First-principles data

* ordered ZrSe₀.₅Te₀.₂₅S₁.₂₅ (space group Cm): rVV10 B0 34 GPa
* La₄NiPdN₄ (space group Cmmm): PET-OMat-S (machine-learned potential) mean atomic volume 17.6 Å³/atom
* PbMgSe₂ (space group Pmc2₁): PBEsol electron effective mass m* 0.50 m0
* Mo2GaC (space group P-6m2): LDA Fermi velocity averaged over the Fermi surface 3.596 10⁵ m/s
* Pd₆AgAl₂ (space group Fmmm): r2SCAN Debye temperature (elastic) 292.6 K
* NbMnGa (space group I4mm), constrained to the VMnGa lattice: r2SCAN calculated band gap 0.00 eV
* YZrTaO6 (space group P-31c): HSE06 calculated band gap 5.66 eV
* Pd3TeSSe4 (space group P3m1): HSE06+D3(BJ) (remark: doubtful: it includes the strain energy of another functional's geometry) formation energy per atom -0.32 eV per atom
* Cu₂CdSnS₄ (space group C2): PBEsol mean atomic volume 20.7 Å³/atom
* rock-salt CdO, +1.5% strain applied along the [001] axis: LDA calculated band gap 0.00 eV [measured: unstrained CdO (Fm-3m): optical gap 2.1 eV (mostly optical gaps, may exceed electronic gap)]
* CaGe2P2 (space group R-3m): HSE06 calculated band gap 0.00 eV
* AgInSe₂ (space group Amm2): HSE06 (remark: doubtful: it includes the strain energy of another functional's geometry) formation energy per atom -0.46 eV per atom [measured: AgInSe2 (I-42d): formation enthalpy -241.8 kJ/mol]
* Y3Pd3Al2Cd (space group Amm2): r2SCAN ρ 6.782 g/cm^3, avg. NN distance rNN 2.756 Å, unit-cell parameter a 3.871 Å, lattice parameter b 12.64 Å, c-axis lattice parameter 7.527 Å, ⟨d⟩ from the Al site to its 12 NNs 3.053 Å
* ordered Cs₀.₅K₀.₅BaSb (space group P6̄m2): SevenNet-l3i5 (machine-learned potential) formation energy per atom -0.77 eV per atom
* Cr₂Fe₃Co₂ (space group Cm): r2SCAN (remark: doubtful: it relaxed to a cell whose proportions differ from the given one's by over 8%) density of states N(E) averaged over approximately EF ± 0.2 eV 0.873 states/eV per atom, degree of spin polarisation around EF -1.71 %, highest spin moment of any atom 2.796 μB
* CsBiS₂ (space group R3m): HSE06 mean atomic volume 30.6 Å³/atom
* Mn₂Co₃Si (space group P3̄m1): MACE-MPA-0 (machine-learned potential) (remark: without LO-TO splitting) highest phonon wavenumber at q = 0 (without LO–TO splitting) 318 cm⁻¹
* BaHgP (space group P6₃/mmc): PET-OMat-S (machine-learned potential) (remark: doubtful: it relaxed to a cell whose proportions differ from the given one's by over 8%) mean atomic volume 29.8 Å³/atom
* CdS (space group R3m), external pressure of 3 GPa: r2SCAN mean atomic volume 24.3 Å³/atom [measured: CdS (F-43m) at ambient pressure: volume 24.81 Å³/atom (diffraction)]
* LuSe₂ (space group C2/m): PBEsol B0 41 GPa
* In₂AlN₃ (space group I4/mmm): MACE-MPA-0 (machine-learned potential) mean atomic volume 11.7 Å³/atom
* LaZnSb (space group P6₃/mmc): PBEsol density of states N(E) averaged over approximately EF ± 0.4 eV 0.479 states/eV per atom, G_VRH 32.15 GPa, E_VRH 83.10 GPa, C11 106.5 GPa, C12 54.57 GPa, C13 53.38 GPa
* ordered Cs₀.₅K₀.₅ZnBi (space group P3̄m1): BLYP mean atomic volume 38.8 Å³/atom
* ordered PbSnSe₀.₅S₁.₅ (space group Cmmm), -0.5% strain applied along the [001] axis: HISS calculated band gap 0.00 eV